With PET-OMAD-S (machine-learned potential), we obtain for Cd<sub>3</sub>ZnMg<sub>2</sub>Se<sub>4</sub>Te<sub>2</sub> (space group P1) a V/N of 28.4 Å³ per atom. Calculations on Ru<sub>3</sub>FeSc<sub>4</sub> (space group Im-3m) with DFT (PBEsol) yield a net spin moment of 0.22 μB per atom. Calculations on RhPt (space group P4/mmm) with HSE06 hybrid DFT yield an average DOS within approximately ±0.2 eV of the Fermi level of 1.251 states/eV per atom. Calculations on PtNb (space group P4/mmm) with MACE-MPA-0 (machine-learned potential) yield a bulk elastic modulus of 243 GPa. Calculations on Cd4Zn2SSe5 (space group P3m1) with PBEsol+D3(BJ) (remark: doubtful: it includes the strain energy of another functional's geometry) yield a formation energy per atom of -0.49 eV/atom. With HSE06+D3(BJ), we obtain for PtSnTiS<sub>6</sub> (space group P3m1) (sheared by +1.8% between the [1-100] and [11-20] axes) a computed minimum direct band gap of 0.914 eV, an energy relative to the unstrained structure of 1.277 meV per atom and a τ<sub>shear</sub> of 1.178 GPa. Calculations on Zn<sub>3</sub>Mg<sub>3</sub>SSe<sub>2</sub>Te<sub>3</sub> (space group Pm) with PBEsol+D3(BJ) (remark: doubtful: it includes the strain energy of another functional's geometry) yield a formation energy per atom of -0.71 eV/atom. With r2SCAN meta-GGA, we obtain for GaSb (sheared by +2.25% between the [110] and [001] axes) an energy relative to the unstrained structure of 1.979 meV per atom and a τ<sub>shear</sub> of 0.978 GPa. With r2SCAN meta-GGA, we obtain for ordered Mg<sub>0.5</sub>Hg<sub>0.5</sub>S (space group Pmc2<sub>1</sub>) an electron band mass of 0.20 m_0. With DFT-LDA, we obtain for Pb3SnS4 (space group R-3m) (-1.2% biaxial strain in the (0001) plane) a lowest Γ-point phonon frequency excluding acoustic modes (imaginary reported as negative) of 39.81 cm^-1. With PET-OMat-S (machine-learned potential), we obtain for In<sub>3</sub>Au<sub>4</sub> (space group I4/mmm) a formation energy per atom of -0.15 eV/atom. Calculations on ordered In<sub>0.5</sub>Al<sub>0.5</sub>P (space group P3m1) (pressure: 4 GPa) with DD-r2SCANH yield a computed VBM–CBM gap of 2.27 eV. When In0.5Al0.5P (zincblende random alloy, F-43m) is measured, the smallest direct gap is 2.6 eV (film, low-temperature optical absorption). With evGW@r2SCAN, we obtain for PtBaTeO<sub>6</sub> (space group P312) a computed VBM–CBM gap of 5.10 eV. With BEEF-vdW, we obtain for Na2AgAsO4 (space group I-4) a formation energy per atom of -1.37 eV/atom. Calculations on SnCdPb<sub>2</sub>Te<sub>4</sub> (space group R3m) (-1% strain applied along the [0001] axis) with r2SCAN meta-GGA yield a V/N of 32.3 Å³ per atom. With WC, we obtain for Ti<sub>2</sub>Ta<sub>2</sub>CN (space group P3m1) a V/N of 13.0 Å³ per atom.